Calculated properties

BaIr2Zn3 in P6/mmm by DFT-r2SCAN => volume per atom 19.0 Å3/atom
Ba3Ca3InBi2 in P-62m by r2SCAN+rVV10 => ρ_calc 5.13 g/cm³, ΔE vs. competing phases -12 meV/atom, cohesive energy (E_coh) 3.21 eV atom⁻¹, total DOS at the Fermi energy 0.65 per eV per atom
Li3TiCl6 in P2/m by DFT-r2SCAN => total magnetic moment per atom 0.00 μB/atom
CsKBe2O3 in C2/m by r2SCAN+rVV10 => enthalpy of formation -2.30 eV atom⁻¹
CsCrI3 in Pnnm by r2SCAN+rVV10 => volume per atom 38.6 Å3/atom
Re2Ni2OsIr in P2_1/m by DFT-r2SCAN => calculated bandgap 0.00 eV
RbPd2H2 in I4/mmm by DFT-r2SCAN => enthalpy of formation -0.21 eV atom⁻¹
Ca2CoFeO5 in Pnma by r2SCAN+U => calculated minimum direct band gap 1.48 eV
alpha-molybdenum trichloride by r2SCAN+rVV10 => enthalpy of formation -1.26 eV atom⁻¹; vs observed: formation enthalpy = -403.3 kJ/mol, or -1.045 eV/atom (α, 298.15 K)
As in Cmce by DFT-r2SCAN => volume per atom 24.7 Å3/atom; vs observed: volume = 22.13 Å³/atom (diffraction)
NaRu4O8 in I4/m by DFT-r2SCAN => volume per atom 10.5 Å3/atom
Rb5Te3 in I4/m by DFT-HSE06 => calculated bandgap 1.03 eV
ilmenite CoMnO3, start: HSE06 by spin-polarised G0W0@HSE06 => energy of the lowest unoccupied d state relative to the CBM (G0W0 on HSE06) 0.00 eV
Li2O3(O2) in Cm by DFT-r2SCAN => enthalpy of formation -0.78 eV atom⁻¹
half-Heusler TiPtSn by r2SCAN+rVV10 => total magnetic moment per atom 0.00 μB/atom
Na3CuTe2 in Ibam by DFT-HSE06 => calculated minimum direct band gap 2.00 eV